At the GGA-PBEsol level, AgIr2 (I4/mmm) shows a resistivity at 300 K of 11.7 μΩ cm. According to HSEsol+SOC, LaLuN2 (R-3m) has a theoretical band gap of 0.74 eV. At the HSE06 hybrid DFT level, CrSn4 (Im-3m) shows a volume of 26.0 Å³/atom. According to HISS, Sc5Co4Ni (P4/mmm) (+0.8% uniaxial strain along [100]) has a theoretical band gap of 0.00 eV. According to r2SCAN meta-GGA, FeBaO3 (Pm-3m) (-1.5% biaxial strain in the (001) plane) has a density of states within about 0.2 eV of the Fermi level of 0.137 states/eV per atom, a spin polarisation near the Fermi level of 58.21 %, a largest spin moment on one atom of 3.429 μB, an energy relative to the unstrained cell of 4.530 meV/atom and a mean in-plane stress, positive in tension of -4.060 GPa. According to r2SCAN meta-GGA, vacancy-ordered double perovskite HfCs2Br6 (started as I4/m) has an energy relative to the Fm-3m structure of -0.01 meV/atom. At the MACE-MPA-0 (machine-learned potential) level, AuAgBa2O4 (C2/m) shows a bulk modulus of 67 GPa. According to GGA-PBEsol, RuVSi (P63/mmc) has a density of states within about 0.2 eV of the Fermi level of 0.686 states/eV per atom. According to GGA-PBEsol, ordered Ca3In0.5Ga0.5O (Fm-3m) has a density of states within about 0.2 eV of the Fermi level of 0.736 states/eV per atom. According to r2SCAN meta-GGA, PbMg2Se2S (C2/m) has a highest zone-centre vibration of the computed cell of 312.0 cm⁻¹ and an energy of mixing from Mg2PbS3 and Mg2PbSe3 in the P-3m1 structure of 4.245 meV/atom. Measurements on unstrained MnBa2TeO6 (Fm-3m) find an ordered moment of 4.34 μB (for Mn, 2.1 K, neutron powder diffraction). At the GGA-PBEsol level, MnBa2TeO6 (Fm-3m) (+0.75% biaxial strain in the (001) plane) (remark: not the ground state) shows a largest spin moment on one atom of 4.071 μB, an energy relative to the unstrained cell of 0.660 meV/atom and a mean in-plane stress, positive in tension of 1.205 GPa. According to GGA-PBEsol, MgSr2H6 (P-3m1) has a formation energy of -0.49 eV/atom.